DFT results

## C3H6N10O3 (P1), at 6 GPa
r2SCAN+D3(BJ) results
lattice parameter a: 3.774 Å
lattice parameter b: 6.649 Å
unit-cell parameter c: 7.004 Å
mass density: 2.239 g/cm³
⟨dNN⟩: 1.185 Å
shortest bond length from O to its first coordination sphere: 0.994 Å
observed: C3H6N10O3 (P1): a = 3.994, b = 6.999, c = 7.979 Å (single crystal, 296 K, single-crystal XRD, on the paper's own axes)

## B-tantalum(V) oxide
GW (G0W0@HSE06) results
calculated direct band gap: 5.257 eV
observed: Ta2O5 (Amm2): band gap = 4.0 eV (powder, diffuse reflectance)

## Rb3RhH6 (Fm-3m)
PET-MAD-S 1.6 (machine-learned potential) results
remark: without LO-TO splitting
highest optical phonon frequency at Γ: 1894 cm^-1

## trigonal MnNa₂F₆ (P3̄1m, #162)
MGGAC results
calculated Eg: 3.70 eV